First-principles data

LiTi3C2 (P6_3/mmc, No. 194) | r2SCAN | modulus of elasticity in shear 44 GPa | tensile modulus 112 GPa
orthorhombic LaTiO3 (Pnma) | a study of an altermagnet's splitting in HSE06 (with r2SCAN+U's k-mesh correction) (remark: from a coarse k-mesh) | HSE06 mean altermagnetic band splitting 0.007 eV
Cr2O2(BO3) (C2/c, No. 15) | PBE | enthalpy of formation -2.06 eV atom⁻¹
TiPt3 (P63/mmc) | PBE | V/N 15.4 Å³/atom; vs experiment: TiPt3 (P-3m1): volume = 14.61 Å³/atom (diffraction)